Simulation summary

Q: What does EAM (force field) give for Co6NiTi in #123 (P4/mmm configuration, 67% heteroatomic pairs)?
A: The ΔE vs. Fm-3m order is -8.361 meV atom⁻¹.

Q: What does HSE06 hybrid DFT give for Hf2CN in #129?
A: The calculated band gap is 0.0 eV.

Task: estimate the r2SCAN meta-GGA result for SnLa3Mg2 in #65 (+2.4% uniaxial deformation along [010]).
Answer: a-axis length 5.403 Å, unit-cell edge length b 16.58 Å, lattice parameter c 4.211 Å, crystallographic density Dx 5.143 g/cm3, mean nearest-neighbor separation 3.405 Å and shortest bond length from La to its first coordination sphere 3.392 Å

Q: What does MS-PBEl give for MnInCu2Se4 in #121?
A: The D(E) averaged from about 0.2 eV below to about 0.2 eV above EF is 0.322 states/eV per atom, the spin polarization around the Fermi energy is 98.20 % and the largest local spin magnetic moment μ_spin is 4.075 μ_B.

Q: What does SevenNet-l3i5 (machine-learned potential) give for Mn2NbV3 in #123 (remark: without LO-TO splitting)?
A: The ω_max(Γ) is 274 cm⁻¹.

Q: What does HSE06 hybrid DFT give for B5AlP5As in #156?
A: The calculated band gap is 0.5 eV.

Q: What does GGA-PBEsol give for NaCuSe in P63/mmc?
A: The crystallographic density Dx is 4.627 g/cm3, the mean nearest-neighbor separation is 2.614 Å, the a-axis length is 4.082 Å, the lattice parameter c is 8.232 Å and the ⟨dNN⟩ (Na site, 12-fold coordination) is 3.129 Å.

Task: estimate the GGA-PBEsol result for CoW5 in #65 (-0.75% uniaxial deformation along [100]).
Answer: maximum first-shell Co–neighbour separation r_max 2.680 Å and mean transverse normal strain 0.243 %

Q: What does HSE06 hybrid DFT give for Au3Mo4O12 in #204?
A: The D(E) averaged from about 0.4 eV below to about 0.4 eV above EF is 0.214 states/eV per atom.

Task: estimate the GGA-PBEsol result for Hg2Mg2S3Se in #166.
Answer: D(E) averaged from about 0.2 eV below to about 0.2 eV above EF 0.214 states/eV per atom

Q: What does HSE06+D3(BJ) give for GaAlTe3 in Cmc21?
A: The strong-absorption onset (α = 10 μm⁻¹) is 2.488 eV, the reflectivity at 589 nm is 32.05 %, the real refractive index (589 nm) is 3.591, the imaginary refractive index (589 nm) is 0.244, the real refractive index (193 nm) is 1.692 and the imaginary refractive index (193 nm) is 2.789.

Task: estimate the HSE06 hybrid DFT result for SnWS4 in #8 (in the WSnSe4 lattice).
Answer: calculated band gap 0.0 eV

As measured, Li (Im-3m) has a volume of 21.05 Å³/atom (20 K, diffraction).
Q: What does CHGNet 0.3.0 (machine-learned potential) give for Li in #139 (remark: doubtful)?
A: The volume per atom is 21 Å³/atom.

Q: What does GFN1-xTB (tight binding) give for WMo3S6Se2 in Imm2 (remark: doubtful: it relaxed to a cell whose proportions differ from the given one's by over 8%)?
A: The bulk modulus K is 54 GPa.

Task: estimate the GGA-PBEsol result for NbGaBa2O6 in #123 (-0.8% uniaxial deformation along [100]) (remark: without LO-TO splitting).
Answer: ω_max(Γ) 685 cm⁻¹

Q: What does GGA-PBEsol give for Zr2HfN in #71?
A: The bulk modulus K is 147 GPa.